Computed values

Calculations on Mg₂ZnO₃ in P3̄m1, No. 164 (uniaxially strained by +3% along [0001]) with PBE yield a static permittivity of 17.2.

With PBE+D3(BJ), we obtain for WSTe in R3m, No. 160 (at 1 gigapascals) a static permittivity of 16.3.

Calculations on niningerite (magnesium sulfide) (ε_biax = -1% in the (001) plane) with LDA yield a static permittivity of 13.5. Measurements on unstrained MgS (rock salt, Fm-3m) find a static permittivity of 11.

Calculations on Mg₂Sb₃AsO₁₂ in Cmm2, No. 35 with PBEsol (remark: doubtful) yield a static permittivity of 12.2.

With PBE, we obtain for MgCdSTe in R3m, No. 160 (ε_biax = +0.5% in the (112̄0) plane) (remark: doubtful) a static permittivity of 9.8.

Calculations on ZnSiN2 in R3m with LDA (remark: doubtful) yield a static permittivity of 10.3.

Calculations on MgZnSSe in P3m1, No. 156 with PBE yield a static permittivity of 8.8.

Calculations on lead fluoride (PbF₂) in Fm3̄m, No. 225 with PBE yield a static permittivity of 32.7. Experiment gives it a static permittivity of 29.3 (cubic, temperature doubtful, printed as about 20 K).

With PBE, we obtain for MgZnO₂ in R3m, No. 160 (ε_biax = +0.8% in the (0001) plane) a static permittivity of 8.0.

Calculations on Sn₂SiGeO₈ in Immm, No. 71 (ε_biax = +2% in the (001) plane) with PBE (remark: doubtful) yield a static permittivity of 16.2.

With LDA, we obtain for GeSnO₄ in Cmmm, No. 65 (remark: doubtful) a static permittivity of 12.9.

Calculations on 2H-YCuO₂ in P6₃/mmc, No. 194 (at 9 gigapascals) with PBE yield a static permittivity of 10.1.

With PBEsol, we obtain for β-sodium borohydride in P4₂/nmc, No. 137 (relaxed from P4̄21c) a static permittivity of 6.6.

Calculations on TiSi3O8 in C2/m with PBEsol yield a static permittivity of 26.0.

With PBE, we obtain for hafnium germanate (HfGeO₄) in P4̄2₁m, No. 113 a static permittivity of 25.3.

Calculations on silver orthovanadate (Ag₃VO₄) in C2/c, No. 15 (under biaxial strain of -2.25% in the (001) plane, other dimensions fixed) with PBEsol (remark: doubtful) yield a static permittivity of 12.2. Measurements on unstrained Ag3VO4 (C2/c) find a static permittivity of 13 (polycrystal, 92% dense, 298 K, AC impedance spectroscopy).